Computed values

According to DFT-PBEsol, an Al4Ni2PtRu(110) slab (#99) (4.2 Å slab) has a work function of 4.91 eV.
According to DFT-PBEsol, an IrSi2Y2(100) slab (#127) (12.9 Å slab) has a work function of 3.41 eV.
At the DFT-r2SCAN level, a Nb2RuTe4(110) slab (#12) (7.1 Å slab) shows a work function of 4.79 eV.
At the DFT-r2SCAN level, a GeIrMnRu(110) slab (#216) (8.5 Å slab) shows a work function of 4.72 eV.
According to PBEsol+SOC, the (001) surface of Ga2Al (P4/mmm) (12.2 Å film) (remark: doubtful) has a work function of 4.36 eV.
Measurements on BaCu (P63/mmc) find a work function of 2.5 eV. According to SG4, the (11-20) surface of BaCu (R-3m) (4.4 Å film) has a work function of 2.36 eV.
At the vdW-DF2 level, a BaCa3Pd(10-10) slab (#194) (7.0 Å slab) shows a work function of 2.88 eV.
At the r²SCAN+SOC level, a Nb3Ta2Zr(110) slab (#123) (9.3 Å slab) shows a work function of 4.51 eV.